Computed values

TiNbAlC (space group #187), N substitutional on C, doped with 12.5% nitrogen by DFT-r2SCAN => DOS near EF (about ±0.4 eV) 0.341 states/eV per atom
YSc₃AlN₅ (space group #160), O substitutional on N (site 1 of 5), sublattice concentration 1/15 by DFT-PBE => calculated maximum bandgap in the neighbourhood of the Fermi energy 0.232 eV, calculated E_gap (HOMO-LUMO) 0.000 eV
HfZrTiGeO₈ (space group #82), neutral interstitial O, supercell size: 24 atoms by DFT-PBEsol => maximum host-atom displacement 0.695 angstrom
PdNiSi₂ (space group #25) by DFT-PBEsol => polycrystalline shear wave velocity 2.472 km s⁻¹, Debye temperature derived from elastic moduli 356.4 K
2H-tungsten telluride, atomically thin sheet, layer count 3 by HSE06@PBE => calculated Eg (direct) 1.578 eV
VCoSi (110) surface (space group #216), 9.6 Å thick film by DFT-PBE => surface energy γ 2.68 J/m2
cubic cesium lead trifluoride (space group #221) by DFT-PBEsol => calculated E_gap 2.52 eV
cobalt monoboride (CoB) (space group #63) by SevenNet-l3i5 (machine-learned potential) => V/N 7.8 Å³/atom; vs measured: CoB (Pnma): volume 7.86 Å³/atom (diffraction)
Hf₃SSe₄Te (space group #156), neutral Se vacancy (site 2 of 4), 36-atom simulation cell, with respect to the elemental phases by PET-OMAD-S (machine-learned potential) (remark: doubtful: it includes the strain energy of another functional's geometry) => E_f 3.45 eV
K2Te (space group Fm-3m), (111) surface, 19.0 Å film by HSE06@PBE => E_vac − E_CBM 1.28 eV
2H-molybdenum diselenide (space group #194), neutral Se vacancy, 24-atom simulation cell, +3.6% equibiaxial strain parallel to (0001) by rev-vdW-DF2 => average outward displacement of the defect's nearest neighbors -0.029 angstrom, maximum host-atom displacement 0.039 angstrom
PbSnI₆ (space group #146) by DFT (LDA) => calculated E_gap 0.65 eV
Au₃CuSn₄ (space group #12) by PET-OMAD-S (machine-learned potential) => frequency of the lowest Γ-point optical mode (negative values denote imaginary frequencies) 39.08 cm⁻¹
aluminium selenide (Al₂Se₃) (space group #9) by MACE-MPA-0 (machine-learned potential) => V/N 25.8 Å³/atom; vs measured: volume 24.63 Å³/atom (diffraction)
FePt2Ni (space group Pmmm), (110) surface, 4.3 Å film by DFT-PBEsol => DOS near EF (about ±0.2 eV) 1.212 states/eV per atom, spin polarization near the Fermi level -40.98 %, maximum site-projected spin moment 3.143 Bohr magnetons
B2 MgTl (space group Pm-3m), neutral C interstitial, 32-atom cell, Tl-rich by DFT-r2SCAN (remark: doubtful: it includes the strain energy of another functional's geometry) => E_f 2.56 eV
CsCl-type BeCo (110) surface, 5.5 Å thick film by MACE-MPA-0 (machine-learned potential) => surface energy γ 2.80 J/m2
ordered Sc₀.₅In₀.₅N (space group #166), Al substitutional on Sc, sublattice concentration 1/7 by DFT-PBEsol (remark: doubtful: it includes the strain energy of another functional's geometry) => substitution energy E_sub 2.25 eV
ordered AlAs₀.₇₅P₀.₂₅ (space group #8) by PET-OMat-S (machine-learned potential) => V/N 22.8 Å³/atom
Mo₃InTe₃ (0001) surface (space group #176), 11.4 Å thick film by DFT (LDA) => work function 4.84 eV
ramsdellite manganese dioxide (100) surface, 18.1 Å thick film by PBE+U (remark: not the ground state) => maximum site-projected spin moment 3.228 Bohr magnetons
Al₂GaAs₃ (112̄0) surface (space group #156), 8.0 Å thick film by DFT-PBEsol => ionisation energy 5.27 eV
SrCaCd₄Sb₄ (space group #12) by DFT-PBEsol => ΔEf -0.47 eV per atom
LaLuO3 (space group P21/m), (001) surface, 13.3 Å film by PBE0@PBE => calculated E_gap 4.92 eV; vs measured: LaLuO3 (Pnma): optical gap 5.6 eV (at an unstated temperature, on a single crystal)
WSSe, Cr substitutional on W in a sheet, doped with 25% chromium by DFT-PBE (remark: doubtful) => ionisation energy 5.00 eV
Pt₆NiPdSi₈ (space group #8) by r²SCAN+rVV10 (remark: doubtful: it includes the strain energy of another functional's geometry) => ΔEf -0.65 eV per atom
BAlAsSb (space group #160) by DFT-r2SCAN => calculated Eg (direct) 1.454 eV
MgCdZn₄O₆ (space group #156), neutral Zn vacancy (site 3 of 4), supercell size: 36 atoms by DFT-PBEsol => average outward displacement of the defect's nearest neighbors 0.234 angstrom, maximum host-atom displacement 0.259 angstrom
ordered Sn₀.₁₂₅Si₀.₃₇₅Ge₀.₅ (space group #156), Bi substitutional on Sn, sublattice concentration 1/4 by DFT-PBE => cell length a 4.068 angstrom, c-axis lattice parameter 13.45 angstrom, avg. dopant–NN distance (4 neighbors) 2.721 angstrom, atomic volume change ΔΩ/Ω0 0.942 %
wurtzite indium(III) nitride, S substitutional on N, sublattice concentration 1/18 by TPSS => calculated E_gap (HOMO-LUMO) 0.000 eV
copper diphosphide (CuP₂) (space group #14), neutral P-on-Cu antisite defect, supercell of 24 atoms, under phosphorus-rich conditions by PET-OMat-S+D3(BJ) (machine-learned potential) => E_f 2.02 eV
GdFe₂Ge₂ (100) surface (space group #139), 8.0 Å thick film by MACE-MPA-0 (machine-learned potential) => surface energy γ 1.45 J/m2